GFN1-xTB (tight binding) gives fcc elemental tin (ε = +2.4% along [111], all other strain components zero) a strain energy per atom of 12.86 meV per atom and a σ (uniaxial, tension positive) of 8.179 GPa.

PET-MAD-S 1.6 (machine-learned potential) predicts that BaHfS3 (barium hafnium sulfide) (P3m1, trigonal) has a C11 of 71.21 GPa, a C12 of 88.57 GPa, a C13 of 49.07 GPa, a C33 of 78.72 GPa and a C44 of 37.39 GPa.

DFT (PBEsol) gives Sn2GeSiO8 (P1, triclinic) a volume per atom of 10.3 Å^3/atom.

PET-OMat-S (machine-learned potential) predicts that W2MoSi6 (C2/m, monoclinic) (+0.75% axial strain in the [100] direction) has a volume per atom of 13.7 Å^3/atom.

DFT (PBE) gives ordered PbS0.2Se0.8 (Immm, orthorhombic) (+3.6% axial strain in the [001] direction) (remark: doubtful: the gap is so narrow that the bands may be inverted) an electron effective mass m* of 0.14 m₀.

PW91 gives Nb3WO8 (P2/m, monoclinic) ((001) plane strained biaxially by -2%) a theoretical bandgap energy of 0.00 eV.

DFT (PBE) predicts that FeMnPdNi (Pmmm, orthorhombic) (-2% axial strain in the [010] direction) has a volume per atom of 13.1 Å^3/atom.

DFT (PBEsol) predicts that CSi2O6 (C2) has a volume per atom of 10.3 Å^3/atom.

DFT (PBE) predicts that PdAs2O6 (palladium(II) metaarsenate) (P-31m, trigonal) has a ρ_calc of 5.918 g/cc, an average nearest-neighbor distance of 1.915 Å, a lattice parameter a of 4.931 Å, a cell length c of 4.694 Å and a mean bond length between the Pd site and its 6 nearest neighbours of 2.241 Å. Experiment gives PdAs2O6 (P-31m) a = 4.82, c = 4.665 Å (290 K, X-ray powder diffraction).

revPBE gives a sheet of BiAsSe2Te a VBM depth below vacuum of 5.22 eV.

PBE+U predicts that AgNiAlF6 (P321, trigonal) has a volume per atom of 12.5 Å^3/atom.

DFT (PBE) predicts that Sc3AlGaN5 (Imm2) (+2.25% biaxial strain in the (010) plane, other dimensions held) has an average nearest-neighbor distance of 2.182 Å, a minimum distance from Ga to its nearest neighbors of 2.141 Å and a d_max from Ga to its first coordination shell of 2.233 Å.

optB86b-vdW gives bcc elemental iron (Im-3m, cubic) a magnetic moment per atom of 2.13 μ_B/atom. As measured, it has a saturation moment per atom of 2.22 μB (bulk).

DFT (PBE) gives WN (tungsten mononitride) (P63mc, hexagonal) a bulk modulus B of 303 GPa. As measured, WN (P-6m2) has a bulk modulus of 383 GPa.

DFT (PBEsol) gives SiGe7 (P-43m) (-0.8% biaxial strain in the (111) plane) a volume per atom of 22.3 Å^3/atom.

DFT (PBE) gives T1-phase sodium niobium oxide a volume per atom of 12.2 Å^3/atom. Experiment gives NaNbO3 (Pbcm) a volume of 11.88 Å³/atom (diffraction).

DFT (r2SCAN) predicts that TaNbV2O10 (Pm, monoclinic) ((100) plane strained biaxially by -2.4%) (remark: without LO-TO splitting) has a highest-frequency Γ mode without LO–TO splitting of 1038 cm^-1.

PBE+D3(BJ) predicts that AuIn2Bi2 (I4mm, tetragonal) has a ρ_calc of 10.85 g/cc, an average nearest-neighbor distance of 3.158 Å, a lattice parameter a of 3.398 Å, a cell length c of 22.40 Å and a mean bond length between the Au site and its 12 nearest neighbours of 3.157 Å.

PBE+U gives CuCr2Mn2O8 (Cmce, orthorhombic) a theoretical E_CBM − E_VBM over the mesh k-points only (may exceed the true E_g, taken as 0 if below 0.1 eV) of 0.00 eV.

PBEsol0 predicts that Y6ScInN8 (C2/m, monoclinic) has a theoretical bandgap energy of 2.00 eV.

PET-OMat-S (machine-learned potential) predicts that Bi2RuFeO6 (R3, rhombohedral) has a bulk modulus B of 103 GPa.

PBE0@PBE predicts that TaNbO5 (P21/m, monoclinic) (+2.4% axial strain in the [010] direction) has a theoretical lowest direct bandgap of 4.455 eV.

DFT (PBE) predicts that AlNbCSi (R3m, rhombohedral) has a ρ_calc of 4.965 g/cc, an average nearest-neighbor distance of 2.257 Å, a lattice parameter a of 3.054 Å, a cell length c of 19.87 Å and a mean bond length between the Al site and its 3 nearest neighbours of 2.039 Å.

DFT (PBEsol) predicts that CuTaO3 (R-3c, rhombohedral) (at a pressure of 4 GPa) has a volume per atom of 10.7 Å^3/atom.